CdIn₂O₆Si (space group No. 146) (+3% strain applied along the [0001] axis) was studied in hybrid DFT (HSE06), where its calculated direct band gap equals 2.869 eV.

Within DFT (PBEsol), Cs₂HgRb₂Sb₂ (space group No. 166) (fixed Cs₂K₂HgSb₂ cell) is found to have a C33 of 31.30 GPa, a C44 of 3.39 GPa, a Poisson's ratio (Hill) of 0.327, a longitudinal sound velocity v_l (polycrystalline) of 2.188 km s⁻¹, a shear sound speed (polycrystalline) of 1.111 km s⁻¹ and an elastic Debye temperature θ_D of 101.6 K.

W3ZrS7Te (space group P3m1) (+0.8% biaxial strain in the (0001) plane) was studied in r²SCAN+D3(BJ), where its atomic volume equals 20.0 Å³ per atom.

KSc2Br6 (space group P-31m) was studied in DFT (r2SCAN), where its electronic density of states near the Fermi level (within about 0.2 eV) equals 1.125 states/eV per atom.

When unstrained C8H8N18O8 (P-1) is measured, the volume is 10.31 Å³/atom (85 K, diffraction). C₈H₈N₁₈O₈ (space group No. 2) ((001) biaxial strain, ε = +1%) was studied in SevenNet-0+D3(BJ) (machine-learned potential) (remark: doubtful: it relaxed to a cell whose proportions differ from the given one's by over 8%), where its atomic volume equals 11.0 Å³ per atom.

B₂Co₃Pt (space group No. 42) was studied in DFT (PBEsol), where its E_f equals -0.19 eV/atom.

Ti3Cu2In3 (space group P-62m) was studied in DFT (r2SCAN), where its magnetization M equals 0.12 μ_B/atom.

Nb₂ReSe₄Te₂ (space group No. 156) was studied in DFT-LDA, where its electronic density of states near the Fermi level (within about 0.2 eV) equals 0.893 states/eV per atom.

Cu₄Pd₅ (space group No. 139) was studied in HSE12s, where its electronic density of states near the Fermi level (within about 0.2 eV) equals 0.297 states/eV per atom.

When C2H3N (P21/c) is measured, a = 4.102, b = 8.244, c = 7.97 Å (single crystal, 201 K, single-crystal X-ray diffraction, on the paper's own axes). Within r²SCAN+D3(BJ), C₂H₃N (space group No. 14) (external pressure of 1.5 GPa) is found to have a unit cell dimension a of 3.715 Å, a unit-cell edge length b of 7.735 Å, a cell parameter along the c axis of 7.412 Å, a ρ of 1.291 g cm⁻³, an avg. NN distance r_NN of 1.111 Å and a shortest bond length from C to its first coordination sphere of 1.089 Å.

Within DFT (PBEsol), SeW₂ (space group No. 12) is found to have a mean distance between the W site and its first-shell neighbors of 2.819 Å.

Within hybrid DFT (HSE06), Cu₆InSn (space group No. 187) is found to have an electronic density of states near the Fermi level (within about 0.2 eV) of 0.242 states/eV per atom.

Within DFT (r2SCAN), rhombohedral Lu₆MoO₁₂ is found to have a calculated direct band gap of 2.283 eV.

Within SevenNet-0 (machine-learned potential), Hg₂MgSeTe₂ (space group No. 71) is found to have a lowest ω_opt(Γ) (< 0 if imaginary) of -32.84 1/cm.

Within PET-OMat-S (machine-learned potential), Ag₃Co₃Mo₂ (space group No. 38) (remark: without LO-TO splitting) is found to have a maximum zone-center phonon frequency (no LO-TO splitting) of 251 1/cm.

AlBSb₂ (space group No. 160) ((10-10) biaxial strain, ε = +2.25%) was studied in DFT (PBEsol) (remark: doubtful: two programs disagree under PBEsol), where its strain energy equals 10.89 meV/atom.